First-principles data

At the r2SCAN meta-GGA level, rhombohedral Hf2MoAl3 (R-3m) shows a bulk resistivity at room temperature of 36 μΩ cm. At the DFT (PBEsol) level, tetragonal RuRh4Al5 (P4/mmm) (constrained to the RuCo4Al5 lattice) shows a bulk resistivity at room temperature of 4 μΩ cm. At the DFT (PBEsol) level, cubic TiTaVRh (F-43m) shows a bulk resistivity at room temperature of 18 μΩ cm. According to r2SCAN meta-GGA, hexagonal CaNiCuSi (P6_3mc) has a bulk resistivity at room temperature of 9 μΩ cm. At the DFT (PBEsol) level, WMoSiGe3 (Amm2) shows a bulk resistivity at room temperature of 23 μΩ cm. According to r2SCAN meta-GGA, tetragonal Ti2WPd (P4/mmm) has a bulk resistivity at room temperature of 18 μΩ cm. At the r2SCAN meta-GGA level, tetragonal LaNiCuSi2 (I-4m2) (constrained to the ZrNiCuSi2 lattice) shows a bulk resistivity at room temperature of 22 μΩ cm. According to DFT (PBEsol), cubic MgRuCuSi (F-43m) has a bulk resistivity at room temperature of 15 μΩ cm. According to DFT (PBEsol), hexagonal scandium antimonide (P6_3/mmc) (under an applied pressure of 1 GPa) has a bulk resistivity at room temperature of 17 μΩ cm. According to DFT (PBEsol), ZrHf3N4 (I4/mmm) (on the lattice of ZrTi3N4) has a bulk resistivity at room temperature of 7 μΩ cm. At the DFT (PBEsol) level, cubic YScPd2 (Fm-3m) (constrained to the YScCu2 lattice) shows a bulk resistivity at room temperature of 13 μΩ cm. At the r2SCAN meta-GGA level, hexagonal NbNi6Ga (P-6m2) (remark: doubtful) shows a bulk resistivity at room temperature of 50 μΩ cm. According to DFT (PBEsol), tetragonal Nb3W4Mo (P4/mmm) has a bulk resistivity at room temperature of 4 μΩ cm. At the r2SCAN meta-GGA level, Hf4GaSi (I422) shows a bulk resistivity at room temperature of 27 μΩ cm. According to DFT (PBEsol), hexagonal PtZn2Al (P6_3/mmc) has a bulk resistivity at room temperature of 9 μΩ cm. According to DFT (PBEsol), tetragonal IrNiSn4 (P4/mmm) (constrained to the CoNiSn4 lattice) has a bulk resistivity at room temperature of 10 μΩ cm. At the r2SCAN meta-GGA level, Hf2Ge (I4/mcm) shows a bulk resistivity at room temperature of 23 μΩ cm. Measurements on it find a resistivity of 40 μΩ cm (polycrystal, 293 K, four-probe). According to r2SCAN meta-GGA, hexagonal Y3Ir2CuAl3 (P-62m) has a bulk resistivity at room temperature of 40 μΩ cm. At the DFT (PBEsol) level, Ta4AlGe (I422) shows a bulk resistivity at room temperature of 49 μΩ cm. At the DFT (PBEsol) level, tetragonal dinickel silicide (P4/nmm) shows a bulk resistivity at room temperature of 19 μΩ cm. As measured, Ni2Si (orthorhombic, Pnma) has a resistivity of 25 μΩ cm (approximate). According to DFT (PBEsol), rhombohedral LaPtNiSi (R3m) (constrained to the LaPtNiAl lattice) has a bulk resistivity at room temperature of 19 μΩ cm. According to r2SCAN meta-GGA, orthorhombic SnCu (Cmcm) has a bulk resistivity at room temperature of 8 μΩ cm. According to r2SCAN meta-GGA, orthorhombic Hf2Nb2CN3 (Pmmm) has a bulk resistivity at room temperature of 32 μΩ cm. At the DFT (PBEsol) level, tetragonal PdNiGe (P4/nmm) (uniaxial strain ∥ [001]: -0.5%) shows a bulk resistivity at room temperature of 12 μΩ cm.